First-principles data

orthorhombic Be₂Zn₂Se₃Te in Pmm2
functional: PBE
elastic-constant Debye temperature TD: 315.2 K

Bi3SbS2Te4 in Cm
functional: rev-vdW-DF2
ΔHf: -0.3 eV atom⁻¹

orthorhombic In₂GaP₃ (010) surface in Imm2, 12.1-Å-thick slab
functional: WC
electron affinity: 4.0 eV

hexagonal SbNbS₄ in P6̄m2, Ge incorporated on the Sb sublattice, dopant: Ge, 25%
functional: rVV10
density of states N(E) averaged over approximately EF ± 0.4 eV: 0.588 states/eV per atom

monoclinic Ge₅Si₂C₅ in Pm
functional: PBEsol
density of states N(E) averaged over approximately EF ± 0.4 eV: 0.087 states/eV per atom

tetragonal LaAlSi in I4₁md, neutral antisite Al on the La sublattice, vs. pure elements, 30 atoms/cell
functional: PET-OMAD-S (machine-learned potential)
energy of formation: 2.5 eV

orthorhombic BaSrZrTiO₆ in Pmm2
functional: SevenNet-0 (machine-learned potential)
average volume per atom: 14 Å³ per atom

trigonal MgHg₂N₂ in P3̄m1, neutral Hg monovacancy, vs. pure elements, 35 atoms/cell
functional: r2SCAN
energy of formation: 0.9 eV

SnPbGe2Si2 in Cm
functional: LDA
ΔHf: 0.2 eV atom⁻¹

NiAs-type CrTe (101̄0) surface in P6₃/mmc, 14.3-Å-thick slab
functional: PBE
magnetic moment: 2.0 Bohr magnetons per atom

C14 Laves phase TaCo₂ (101̄0) surface, 4.1-Å-thick slab
functional: PBEsol
surface formation energy: 3.1 J m-2

alpha-Ga
functional: r2SCAN+D3(BJ)
density of states N(E) averaged over approximately EF ± 0.2 eV: 0.190 states/eV per atom

cubic Pt₇Au in Fm3̄m
functional: EAM (force field)
incompressibility: 267 GPa

monoclinic ordered Ge₀.₂₅Si₀.₇₅O₂ in C2/m, neutral Si monovacancy (site 1 of 2), simulation box of 36 atoms
functional: PBE
remark: doubtful: the moment doesn't fit the electron count, so bands are partly filled on this k-mesh
net μ_spin per cell: 3.482 Bohr magnetons
largest atomic spin magnetic moment: 0.471 Bohr magnetons

rhombohedral NiAl₃ (112̄0) surface in R3̄m, 4.2-Å-thick slab
functional: vdW-DF-cx
density of states N(E) averaged over approximately EF ± 0.2 eV: 0.635 states/eV per atom

rhombohedral ordered Ga₀.₅Al₀.₅P in R3m
functional: PBEsol
average volume per atom: 20 Å³ per atom

monoclinic ZrTiN₂O in Cc
functional: PBE
average volume per atom: 12 Å³ per atom

monoclinic Pt₆CoPdSi₈ in Pm
functional: r2SCAN
average volume per atom: 15 Å³ per atom

trigonal BiTeI in P3m1, 2D form, 2 monolayers
functional: PBE+D3(BJ)
remark: doubtful
electron affinity: 4.6 eV

cubic Cu₃Ni (111) surface in Pm3̄m, 4.1-Å-thick slab
functional: PBEsol
E_vac − EF: 5.0 eV

trigonal V₂Sn₂S₆TeSe in P3m1
functional: rVV10
average volume per atom: 23 Å³ per atom

rhombohedral PbCdTe₂ (112̄0) surface in R3̄m, 4.5-Å-thick slab
functional: PBE
avg. NN distance rNN: 2.860 Å
slab thickness between the outermost nuclei: 2.485 Å
minimum atomic pair distance r_min: 2.811 Å

YLiSi in P-62m
functional: PBEsol
lattice parameter a: 6.938 Å
unit-cell parameter c: 4.206 Å
ρ_calc: 3.521 g/cm³
avg. NN distance rNN: 2.767 Å
minimum atomic pair distance r_min: 2.649 Å
lab value: a = 7.023, c = 4.212 Å (X-ray diffraction)

orthorhombic InGaAlAs₃ in Imm2
functional: PBE
lowest q = 0 optical phonon frequency ν_opt (minus sign if imaginary): 57.73 cm⁻¹